## Sb2Te3 in R-3m
HSE06+D3(BJ) results
remark: doubtful: the step to a band edge, which was taken from another method's bands, may not hold here
calculated Eg: 0.00 eV
measured: band gap 0.3 eV (rhombohedral)

## CuSn6Ti10 in P-31m, shear strain of +3% between the [1-100] and [11-20] directions
DFT-PBEsol results
mean nearest-neighbour (NN) spacing: 2.644 Å
minimum first-shell distance around Sn: 2.717 Å
longest center-to-vertex distance in the Sn coordination polyhedron: 3.429 Å

## ordered EuS0.5Se0.5 in R-3m
SevenNet-0 (machine-learned potential) results
ΔEf: -2.10 eV/atom

## MgBr2 in P42/mnm
DFT-r2SCAN results
calculated Eg: 4.02 eV
measured: MgBr2 (P-3m1): band gap 8.2 eV

## NbO8W3 in Cmmm, uniaxial strain ε = +4.5% along [001]
DFT-PBEsol results
remark: doubtful: the cells may differ in a second way, such as a distortion that only some of them made, so their differences needn't come from the stated change
DOS within ~0.4 eV of EF: 0.409 states/eV per atom
E_strain: 47.56 meV/atom
uniaxial normal stress (compression negative): 13.18 GPa

## Mg3S2Se in I4/mmm
DFT-PBEsol results
ΔEf: -1.40 eV/atom

## Si in P6_3/mmc
DFT-PBE results
DOS within ~0.2 eV of EF: 0.406 states/eV per atom

## Se4SnZr in Cmmm
DFT-r2SCAN results
a-axis length: 9.005 Å
cell length b: 9.155 Å
c-axis lattice parameter: 3.942 Å
mass per unit volume: 5.373 g/cc
mean nearest-neighbour (NN) spacing: 2.654 Å

## MgSn2O3, sheet, +4% uniaxial strain along a shortest lattice vector
DFT (LDA) results
a-axis length: 5.604 Å
cell length b: 16.09 Å
mean nearest-neighbour (NN) spacing: 2.053 Å
thickness excluding van der Waals radii: 2.321 Å
minimum first-shell distance around O: 1.972 Å
longest center-to-vertex distance in the O coordination polyhedron: 2.257 Å

## 1T-Se2Sn in P-3m1, uniaxially strained by -2.25% along [1-100], zero transverse strain
HSE06@PBE results
calculated minimum direct band gap: 1.681 eV
measured: unstrained Se2Sn (CdI2 type (C6), P-3m1): smallest direct gap 1.62 eV (direct transition, optical absorption)

## Ga7P8Y in P3m1
DFT-PBE results
calculated minimum direct band gap: 1.029 eV

## alpha-GeTe
DFT-PBE results
calculated minimum direct band gap: 0.747 eV

## ordered Hf0.25Zr0.75C in C2/m
DFT-PBE results
minimum first-shell distance around Zr: 2.347 Å
longest center-to-vertex distance in the Zr coordination polyhedron: 2.359 Å

## GeO6Si2 in C222, -2% equibiaxial strain in (010)
DFT-r2SCAN results
calculated minimum direct band gap: 5.439 eV

## LuIn2GaO6 in R3
vdW-DF-cx results
remark: doubtful
directionally averaged hole effective mass (harmonic mean): 2.241 m0

## ordered Ga0.5Al0.5BSb2 in Pmm2
DFT (LDA) results
V/N: 23.4 A^3/atom

## Co2NiSi2V in Pmc2_1, +0.8% equibiaxial strain in (001)
DFT-PBE results
a-axis length: 3.617 Å
cell length b: 6.824 Å
c-axis lattice parameter: 5.780 Å
mass per unit volume: 6.604 g/cc
mean nearest-neighbour (NN) spacing: 2.311 Å
minimum first-shell distance around Co: 2.216 Å

## SnSi4 in Imma
PET-MAD-S 1.6 (machine-learned potential) results
V/N: 22.8 A^3/atom

## Sn2CdZnO4 in P4/mmm
SevenNet-0 (machine-learned potential) results
lowest optical phonon frequency at Γ (imaginary shown as negative): -285.9 cm^-1

## C5Ta2V2W in R-3m
DFT-PBEsol results
mass per unit volume: 11.77 g/cc
mean nearest-neighbour (NN) spacing: 2.141 Å
a-axis length: 3.054 Å
c-axis lattice parameter: 37.08 Å
mean bond length between the Ta site and its 6 nearest neighbours: 2.192 Å

## epsilon-FeSi-type NiSi
SevenNet-l3i5 (machine-learned potential) results
remark: without LO-TO splitting
highest Γ-point phonon frequency: 329 cm^-1
measured: NiSi (Pnma): highest zone-centre phonon 398 cm⁻¹ (film, Raman scattering at room temperature)

## FGaMnO5Sr2 in Pmmm, shear strain of +4.5% between the [100] and [001] directions
DFT-PBEsol results
remark: not the ground state
mean nearest-neighbour (NN) spacing: 2.036 Å
minimum first-shell distance around Sr: 2.572 Å
longest center-to-vertex distance in the Sr coordination polyhedron: 2.845 Å

## AuKLi2O2 in I4mm, uniaxially strained by +1.5% along [110], zero transverse strain
SevenNet-0 (machine-learned potential) results
E_strain: 0.893 meV/atom
uniaxial normal stress (compression negative): 1.245 GPa

## GaS, 2D sheet, εxx = +1.6%, other strain components zero, x ∥ shortest lattice vector
DFT-PBEsol results
calculated Eg: 2.33 eV